## orthorhombic CuGeO$_3$ (Pmma, orthorhombic), [010] axis strained by -1.5%, remaining dimensions unchanged
r2SCAN+D3(BJ) results
remark: not the ground state
maximum site-projected spin moment: 0.712 μ_B
E(ε) − E(0): 2.887 meV/atom
applied uniaxial stress (σ > 0 for tension): -5.295 GPa

## F6 In2 Mn1 Zn1 (Fm-3m, cubic), (110) biaxial strain, ε$_∥$ = +2%, ε$_⊥$ = 0
OFR2 results
maximum site-projected spin moment: 4.575 μ_B

## ilmenite NiTiO$_3$
PBEsol+SOC results
remark: not the ground state
maximum site-projected spin moment: 1.512 μ_B
largest absolute orbital contribution to an atom's magnetic moment: 0.148 μ_B
observed: ordered moment 2.3 μB (for Ni, neutron diffraction)

## Fe2BiSbO8 (Immm)
r2SCAN+SOC results
maximum site-projected spin moment: 4.120 μ_B
largest absolute orbital contribution to an atom's magnetic moment: 0.014 μ_B

## Cu2 Ge1 O4 (C2/c, monoclinic), ε_[100] = -1.2%, uniaxial
r2SCAN+D3(BJ) results
maximum site-projected spin moment: 0.685 μ_B
observed: unstrained Cu2 Ge1 O4 (I41/amd): ordered moment 0.89 μB (for Cu, 2 K, neutron powder diffraction)

## Ca2 O3 V1 (Immm, orthorhombic), [010] axis strained by +1.6%, remaining dimensions unchanged
HLE16 results
maximum site-projected spin moment: 2.881 μ_B

## C1 Hf2 N3 V2 (P4/mmm, tetragonal)
r2SCAN+SOC results
remark: doubtful
maximum site-projected spin moment: 1.473 μ_B

## F8 Mo2 O1 (C2/m, monoclinic)
HSE06 results
maximum site-projected spin moment: 0.624 μ_B

## Br6 H1 Os1 (C2/m, monoclinic), under an applied pressure of 2 GPa
HSE06+D3(BJ) results
maximum site-projected spin moment: 1.945 μ_B

## beta-Co$_2$As$_2$O$_7$ (C2/m, monoclinic)
optB88-vdW+U results
maximum site-projected spin moment: 2.756 μ_B

## Mn1 O1 (P6$_3$mc, hexagonal), using the CdO cell parameters
r²SCAN results
maximum site-projected spin moment: 4.394 μ_B
observed: unstrained Mn1 O1 (Fm-3m): ordered moment 5 μB (for Mn, neutron diffraction)

## F6 Fe1 Li1 (R-3, rhombohedral), [0001]–[11-20] shear strain: +3.6%
HSE06 results
maximum site-projected spin moment: 2.594 μ_B
E(ε) − E(0): 0.787 meV/atom
shear stress component: 0.579 GPa

## quaternary Heusler VFeCoSi
HSE06 results
remark: doubtful
maximum site-projected spin moment: 1.552 μ_B

## CoCr2SnO6 (R3)
HISS results
maximum site-projected spin moment: 2.684 μ_B

## Cs2 F5 Mo1 O1 (I4mm, tetragonal), -2.4% biaxial strain parallel to (001)
LDA results
maximum site-projected spin moment: 0.813 μ_B
E(ε) − E(0): 2.402 meV/atom
average in-plane stress (tensile positive): -0.889 GPa

## Ag1 Cr1 O2 (Cmcm, orthorhombic)
DD-r2SCANH results
maximum site-projected spin moment: 2.546 μ_B

## F6 Hg1 In2 Mn1 (Fm-3m, cubic)
PBEsol+SOC results
maximum site-projected spin moment: 2.791 μ_B
largest absolute orbital contribution to an atom's magnetic moment: 0.021 μ_B

## Ba2 Cr1 O5 S1 V1 (I4mm, tetragonal), using the Ba$_2$CrNbSO$_5$ cell parameters
HSE06 results
maximum site-projected spin moment: 2.771 μ_B

## MoGaO3 (P21/m)
LDA results
remark: not the ground state
maximum site-projected spin moment: 0.000 μ_B

## F6 Ga1 V1 (R-3, rhombohedral), +2.25% biaxial strain parallel to (0001)
MS2 results
maximum site-projected spin moment: 1.817 μ_B

## Cu2CoGeSe4 (I-42m), on the lattice of Cu2CoSnSe4
SCAN+rVV10 results
maximum site-projected spin moment: 2.246 μ_B

## As1 Fe1 Ga2 S3 (Cm, monoclinic)
HSE06 results
remark: not the ground state
maximum site-projected spin moment: 3.837 μ_B

## wolframite-type NiMoO4 (P2/c), +2.4% uniaxial strain along [100]
r²SCAN results
remark: not the ground state
maximum site-projected spin moment: 1.656 μ_B
E(ε) − E(0): 3.024 meV/atom
applied uniaxial stress (σ > 0 for tension): 3.887 GPa
observed: unstrained NiMoO4 (C2/m): ordered moment 1.45 μB (for Ni, 1.5 K, neutron powder diffraction)

## Co3 Mg1 Mn6 O16 (P3m1, trigonal)
HSE06 results
remark: not the ground state
maximum site-projected spin moment: 2.780 μ_B